Simulation summary

With r2SCAN+D3(BJ), we obtain for C22Br14 [C2/m] a volume of 20.1 Å³ per atom.
Calculations on orthorhombic YNiIn [Pnma] with r²SCAN yield a volume of 20.2 Å³ per atom.
Calculations on rhombohedral SnBi₂HfO₆ [R3] with r²SCAN yield a volume of 15.0 Å³ per atom.
With LDA, we obtain for tetragonal FePdNi₆ [P4/mmm] a volume of 10.7 Å³ per atom.
With HSE, we obtain for anti-La2O3-type Mg₃N₂ a volume of 11.4 Å³ per atom.
With GGA-PBEsol, we obtain for rhombohedral Pt₂AuSn₄ [R-3m] ((0001)-plane biaxial strain: +3%) a volume of 22.6 Å³ per atom.
Calculations on FeB-type HfSi [Pnma] with MACE-MPA-0 (machine-learned potential) yield a volume of 17.0 Å³ per atom. Measurements on it find a volume of 16.97 Å³/atom (diffraction).
With GGA-PBEsol, we obtain for trigonal Hf₆PtSn [P3] a volume of 19.9 Å³ per atom.
Calculations on cubic ScB₁₂ (at 3 GPa) with GGA-PBEsol yield a volume of 7.6 Å³ per atom. Measurements on ScB12 (Fm-3m) at ambient pressure find a volume of 7.80 Å³/atom (diffraction).
With LDA, we obtain for trigonal Sc₂CuGa₃ [P3m1] a volume of 16.3 Å³ per atom.
With PET-OMat-S (machine-learned potential), we obtain for orthorhombic AlGaSSe₂ [Pmm2] a volume of 28.5 Å³ per atom.
With GGA-PBEsol, we obtain for monoclinic NiGe₂ [C2/m] ([100] axis strained uniaxially by +3%) a volume of 14.9 Å³ per atom.
With GGA-PBEsol, we obtain for Ca2Zn2GeSn [P-6m2] a volume of 22.3 Å³ per atom.
With GGA-PBEsol, we obtain for trigonal Ge₃Si₄C₅ [P3m1] a volume of 12.5 Å³ per atom.
Calculations on orthorhombic K₂Li₄SbAs [Pmm2] with GGA-PBEsol yield a volume of 25.0 Å³ per atom.
With PET-OMAD-S (machine-learned potential), we obtain for trigonal Sn₂Pb₂SSe₃ [P3m1] (at 3 GPa) a volume of 30.6 Å³ per atom.
With LDA, we obtain for trigonal Ge₄Si₇C [P3m1] a volume of 18.8 Å³ per atom.
Calculations on orthorhombic YCo [Cmcm] ([100] axis strained uniaxially by -3%) with r²SCAN yield a volume of 19.9 Å³ per atom.
Calculations on rhombohedral LaLuCu₂O₆ [R32] (at 4 GPa) with MACE-MPA-0 (machine-learned potential) yield a volume of 11.0 Å³ per atom.
With HSE, we obtain for tetragonal Ni₂Cu₂Al₃ [I4mm] ((001)-plane biaxial strain: +2.4%) a volume of 12.4 Å³ per atom.
With GGA-PBEsol, we obtain for rhombohedral CrTi₂HfN₄ [R3m] (at 6 GPa) a volume of 9.4 Å³ per atom.
With GGA-PBEsol, we obtain for monoclinic MoAs₂ [C2/m] ((001)-plane biaxial strain: +2.4%) a volume of 17.1 Å³ per atom. When unstrained MoAs2 (C2) is measured, the volume is 16.77 Å³/atom (diffraction).
Calculations on tetragonal MnFe₃ [P4/mmm] with MEAM (force field) yield a volume of 11.8 Å³ per atom.
Calculations on elpasolite Cs₂NaYBr₆ [Fm-3m] ((001)-plane biaxial strain: -0.8%) with rSCAN yield a volume of 35.8 Å³ per atom. As measured, unstrained Cs2NaYBr6 (Fm-3m) has a volume of 36.12 Å³/atom (diffraction).